First-principles data

Mg₂VI₆ (magnesium vanadium iodide) [#162]; r2SCAN+D3(BJ)+SOC; net moment 0.3 μB per atom
Heusler TiCo2Al [Fm-3m], +1.2% biaxial strain in the (001) plane; DFT (PBEsol); net moment 0.2 μB per atom [measured: unstrained TiCo2Al (L2_1 Heusler, Fm-3m): saturation moment per atom = 0.185 μB]
LaMn2Ge2 [Fmmm]; DFT (LDA); net moment 0.9 μB per atom [measured: LaMn2Ge2 (I4/mmm): saturation moment per atom = 0.624 μB (single crystal, 10 K, SQUID magnetometry)]
Fe2C [I4/mcm], on the lattice of Fe2B; DFT (PBEsol); net moment 1.2 μB per atom [measured: unstrained Fe2C (ε): saturation moment per atom = 1.15 μB]
Bi₂CrAlO₆ (bismuth chromium aluminum oxide) [#146]; r2SCAN+rVV10; net moment 0.3 μB per atom
EuC₂ (europium carbide) [#139]; hybrid DFT (HSE06); net moment 2.3 μB per atom [measured: EuC2 (C2/c): saturation moment per atom = 2.233 μB (ceramic, 2.5 K, vibrating sample magnetometry up to 14 T)]
Sc3FeO [Pm-3m], -1.5% biaxial strain in the (111) plane; DFT (PBEsol); net moment 0.2 μB per atom
MoSSe₃V [#156]; rev-vdW-DF2; net moment 0.1 μB per atom
ReSe₂Te₂W [#156]; HISS; net moment 0.2 μB per atom
MgCuZn3O5 [Imm2]; HISS; net moment 0.1 μB per atom
Hf₅FeS₆ (hafnium iron sulfide) [#162]; rSCAN (remark: not the ground state); net moment 0.3 μB per atom
Co₂AlSi (cobalt aluminum silicide) [#225], under biaxial strain of -0.8% in the (110) plane; hybrid DFT (HSE06); net moment 0.3 μB per atom
VSn₃Se₈ (vanadium tin selenide) [#10]; DFT (LDA); net moment 0.1 μB per atom
τ-AlMn [#123]; HISS; net moment 2.0 μB per atom
CrC (chromium carbide) [#225], under biaxial strain of -1.6% in the (110) plane; DFT (LDA); net moment 0.0 μB per atom
Na2RuBr6 [R-3]; rVV10+SOC; net moment 0.2 μB per atom
VClBr3 [Pmn21], at 3 GPa; LDA+U; net moment 0.2 μB per atom
intermetallic Fe₂Co [#12]; DFT (LDA); net moment 2.2 μB per atom
intermetallic V₂MnIr₂Ru [#107]; MGGAC; net moment 1.1 μB per atom
L12 CrCo3 [Pm-3m]; DFT (r2SCAN); net moment 1.1 μB per atom
LiFeF₆ (lithium iron fluoride) [#148]; DFT (PBEsol); net moment 0.4 μB per atom
SrCu₃O₄ (strontium copper oxide) [#65], uniaxial strain ∥ [010]: -1.5%; TM; net moment 0.1 μB per atom
SrTiSb [I4/mmm], on the lattice of SrScSb; hybrid DFT (HSE06); net moment 0.7 μB per atom
B₂BiFeO₆ [#148]; DFT (LDA) (remark: not the ground state); net moment 0.5 μB per atom
D019 Fe3Ga [P63/mmc]; DFT (PBEsol); net moment 1.6 μB per atom
MnRhF₆ (manganese rhodium fluoride) [#148], lattice parameters set to CoRhF₆ values; DFT (r2SCAN); net moment 0.5 μB per atom
CoNiTe2O2 [P4mm], +2.4% biaxial strain in the (001) plane, other dimensions held; DFT (r2SCAN); net moment 0.5 μB per atom
intermetallic GdIr [#194]; HISS; net moment 3.6 μB per atom
L12 MnNi₃; DFT (r2SCAN); net moment 1.4 μB per atom [measured: saturation moment per atom = 1.1 μB (Cu3Au type, 0 K, ordered)]
Co3InN [Pm-3m]; vdW-DF-cx; net moment 0.5 μB per atom
Er₃InC (erbium indium carbide) [#221], lattice parameters set to Er₃InO values; DFT (PBEsol); net moment 1.7 μB per atom
intermetallic MgTi₂Cu₃ [#123], lattice parameters set to MgTi₂Pd₃ values; r2SCAN+D3(BJ); net moment 0.3 μB per atom